First-principles data

Crystal  Space group  System  measured  Method  Remark  Result
Au2Ag3Pd3In2  Pm  ordering with Pm symmetry, 58% of pairs unlike  -  DFT-PBEsol  -  average DOS within approximately ±0.2 eV of the Fermi level 0.359 states/eV per atom; E − E(Pm order, 67% unlike pairs) 5.700 meV per atom
AgCuN  P-6m2  -  -  DFT-PBEsol  -  wavenumber of the lowest-lying optical phonon at the Brillouin zone centre (negative if imaginary) 98.19 cm⁻¹
CdHgCa2S4  P3m1  -  -  DFT-r2SCAN  -  wavenumber of the lowest-lying optical phonon at the Brillouin zone centre (negative if imaginary) 16.05 cm⁻¹
Hg4S2SeTe  P3m1  ordering with P3m1 symmetry, 30% of pairs unlike  -  PET-OMat-S+D3(BJ) (machine-learned potential)  -  E − E(P3m1 order, 20% unlike pairs) -0.788 meV per atom
HgZnSeTe  R3m  (10-10) biaxial strain, ε = -3%  -  SevenNet-l3i5 (machine-learned potential)  without LO-TO splitting  highest optical phonon frequency at Γ 173 cm⁻¹
Li2TaTe2  P-4m2  -  -  WC  doubtful: it includes the strain energy of another functional's geometry  formation enthalpy -0.16 eV/atom
Sn4Se5S3  Cm  Cm order with 50% unlike pairs  -  PBE0@PBE  -  computed electronic band gap 1.91 eV
Ni5Zn4Ga  P4/m  -2.4% axial strain in the [001] direction  -  DFT-PBE  -  mean transverse strain ε_trans 0.998 %
MnCo3  P4/mmm  -  Co0.75Mn0.25 (alloy, Fm-3m): saturation moment per atom 0.5 μB (magnetisation)  r²SCAN+rVV10  -  magnetization M 2.23 μB per atom
Rb5PH2  P4/mmm  -  -  PBE+D3  -  me* 0.42 mₑ
WMoN2  P3m1  -3% biaxial strain in the (0001) plane  -  DFT-PBE  -  length of lattice vector a 2.775 Å; lattice constant c 11.72 Å; theoretical density 13.08 g/cc; mean distance to the closest neighbouring atom 2.145 Å; distance from nitrogen to the closest atom in its first coordination shell 2.119 Å; maximum first-shell N–neighbour separation r_max 2.235 Å
FeCo2NiB2  Fmm2  -  -  PET-OMat-S (machine-learned potential)  -  average volume per atom 8.8 Å³/atom
In5P4As  R3m  -  -  LAK  -  average volume per atom 27.3 Å³/atom
Co2GeSi2  I4/mmm  -  -  MACE-MPA-0 (machine-learned potential)  -  formation enthalpy -0.11 eV/atom
Ga2AlN3  Immm  -  -  DFT-PBEsol  -  wavenumber of the lowest-lying optical phonon at the Brillouin zone centre (negative if imaginary) 163.1 cm⁻¹; relative permittivity εr (electronic contribution, averaged over directions) 6.939
GeSi2  Cm  +1.5% axial strain in the [001] direction  -  PET-OMat-S (machine-learned potential)  -  ΔE vs. the undeformed cell 1.803 meV per atom; stress along the uniaxial loading direction (positive for tension) 1.815 GPa